Simulation summary

## CsPbI₂Br [Cmc2₁]
PET-OMAD-S (machine-learned potential) results
volume: 41.4 Å³/atom
experiment: CsPbI2Br (P21/m): volume 48.16 Å³/atom (295 K, diffraction)

## CoAl6Ge2 [P-62m]
r²SCAN results
volume: 15.8 Å³/atom

## MoCrAs2P2 [Cm]
r²SCAN+rVV10 results
volume: 14.7 Å³/atom

## BeCdSn₂As₄ [I4̄2m]
TPSS results
volume: 25.5 Å³/atom

## BaSiS₃ [C2/m]
GGA-PBEsol results
volume: 24.2 Å³/atom

## CaAu₂Al [R3̄m]
r²SCAN results
volume: 21.6 Å³/atom

## GdY₃Sc₄O₁₂ [Pm]
r²SCAN results
volume: 12.3 Å³/atom

## TaRh₂ [C2/m]
r²SCAN results
volume: 15.1 Å³/atom

## CaMg₂CdTe₄ [I4/mmm]
PET-MAD-S 1.6 (machine-learned potential) results
volume: 28.6 Å³/atom

## Sr₃PtAl₃Sn₂ [P6̄2m]
GGA-PBEsol results
volume: 24.4 Å³/atom

## SnSiC₄N₈ [P4̄3m]
GGA-PBEsol results
volume: 24.4 Å³/atom

## L12 Pt₃Sn [Pm3̄m]
PET-MAD-S 1.6 (machine-learned potential) results
volume: 16.2 Å³/atom
experiment: volume 16.00 Å³/atom (diffraction)

## Nb₃HfV₂GeSi₂ [Amm2]
SevenNet-l3i5 (machine-learned potential) results
volume: 16.1 Å³/atom

## Hf₆Si₂P [P6̄2m]
GGA-PBEsol results
volume: 18.1 Å³/atom

## SbAsSSe2 [Cm]
rev-vdW-DF2 results
volume: 24.4 Å³/atom

## BaRa₃Te₄ [Pm3̄m]
HSEsol+SOC results
volume: 44.9 Å³/atom

## W₃S₂ [I4/mmm]
rVV10 results
volume: 17.2 Å³/atom

## DyNi₂Si₂ [I4/mmm]
GGA-PBEsol results
volume: 14.5 Å³/atom

## InBi [Pmmn]
PET-OMat-S (machine-learned potential) results
volume: 30.4 Å³/atom
experiment: InBi (P4/nmm): volume 29.88 Å³/atom (diffraction)

## MgZnGeSiAs₄ [I4̄]
PBEsol+D3(BJ) results
volume: 22.3 Å³/atom

## In₃AlGa₂As₃Sb₃ [P31m]
HSE results
volume: 28.7 Å³/atom

## Zr₄NiGa [P4/mcc]
r²SCAN+rVV10 results
volume: 19.2 Å³/atom

## Ti2PdPt [C2/m]
r²SCAN results
volume: 15.5 Å³/atom

## Sn₂Si₅ [C2/m]
r²SCAN+rVV10 results
volume: 23.7 Å³/atom